Computed values

PET-OMat-S (machine-learned potential) predicts that the tin cobalt germanide SnCoGe (F-43m) has a bulk modulus K of 104 GPa.

r2SCAN+D3(BJ)-ATM gives InGa3As3N (Pm) (+1.2% uniaxial strain along [001]) an elastic strain energy of 1.185 meV atom⁻¹ and a stress along the uniaxial loading direction (positive for tension) of 1.544 GPa.

GGA-PBEsol gives intermetallic CoCuIn3 (P3m1) an E_form of -0.02 eV/atom.

PET-OMat-S (machine-learned potential) predicts that the manganese indium germanide Mn2InGe (P4/mmm) has an E_form of 0.11 eV/atom.

HSE06+D3(BJ) gives In3Ga3SSe5 (Cm) (+0.5% biaxial strain in the (001) plane) a calculated minimum direct energy gap of 1.487 eV, an elastic strain energy of 0.277 meV atom⁻¹ and an average in-plane stress (tensile positive) of 0.339 GPa.

HSE gives HfZn3 (P63/mmc) a D(E) averaged from about 0.2 eV below to about 0.2 eV above EF of 0.362 states/eV per atom.

LDA gives CaGe2Br6 (R-3m) a volume of 27.9 Å3/atom.

HSE predicts that the lanthanum gold silicide LaAuSi2 (R-3m) has a calculated bandgap of 0.00 eV.

rVV10 predicts that C3IN (P21/m) (at 3 GPa) has a softest optical mode frequency at q = 0 (negative if unstable) of 52.31 cm-1.

GGA-PBEsol gives BaCu2As2 (P4/nmm) an E_form of -0.55 eV/atom.

r2SCAN+D3(BJ) gives SbNO (P32) (remark: doubtful: it includes the strain energy of another functional's geometry) an E_form of -0.10 eV/atom.

optB88-vdW predicts that CdCN2 (I-42d) has a calculated minimum direct energy gap of 2.625 eV.

GGA-PBEsol predicts that intermetallic SrCaZn2Sn2 (P3m1) has a D(E) averaged from about 0.2 eV below to about 0.2 eV above EF of 0.137 states/eV per atom.

vdW-DF2 predicts that the barium sulfide BaS2 (I4/mcm) (+1% biaxial strain in the (001) plane) has an elastic strain energy of 1.503 meV atom⁻¹ and an average in-plane stress (tensile positive) of 0.879 GPa.

LDA predicts that the strontium bismuth sulfide SrBi2S4 (R-3m) has a hole effective mass (harmonic mean over directions) of 0.388 mₑ.

TM predicts that L12 YPd3 has a D(E) averaged from about 0.2 eV below to about 0.2 eV above EF of 0.553 states/eV per atom and a mean Fermi speed of 4.159 10⁵ m/s.

AM05 gives rock-salt SrO (Fm-3m) (at 16 GPa) a volume of 14.8 Å3/atom. Measurements on SrO (Fm-3m) at ambient pressure find a volume of 17.19 Å³/atom (298 K, diffraction).

r²SCAN predicts that CaCdNH (P63mc) has an electron effective mass m* of 0.25 mₑ.

LDA+U gives CuInSO (C2/m) (remark: doubtful: it includes the strain energy of another functional's geometry) an E_mix (ref. CuInO2 and CuInS2, both R-3m) of 43.46 meV atom⁻¹.

GGA-PBEsol gives intermetallic Ta2FeCoNi4 (Cmmm) a net spin moment of 0.28 μB per atom.

HSE gives intermetallic Nb2CrFe (Fm-3m) a D(E) averaged from about 0.2 eV below to about 0.2 eV above EF of 0.266 states/eV per atom, a Voigt–Reuss–Hill shear modulus of 112.3 GPa, a Young's modulus E in the Hill approximation of 289.8 GPa, a stiffness matrix element C11 of 458.6 GPa, a stiffness matrix element C12 of 115.2 GPa and a stiffness matrix element C44 of 84.03 GPa.

r2SCAN+D3(BJ)-ATM gives Ba3SrGe2Te8 (Pm) an electron effective mass m* of 0.52 mₑ.

GGA-PBEsol gives the potassium lithium magnesium selenide KLiMgSe2 (I-4m2) (remark: without LO-TO splitting) a highest Γ-point phonon frequency of 378 cm-1.

TM gives the magnesium zinc sulfide MgZnS2 (R3m) (-4.5% biaxial strain in the (0001) plane, other dimensions held) an elastic strain energy of 48.01 meV atom⁻¹ and an average in-plane stress (tensile positive) of -8.789 GPa.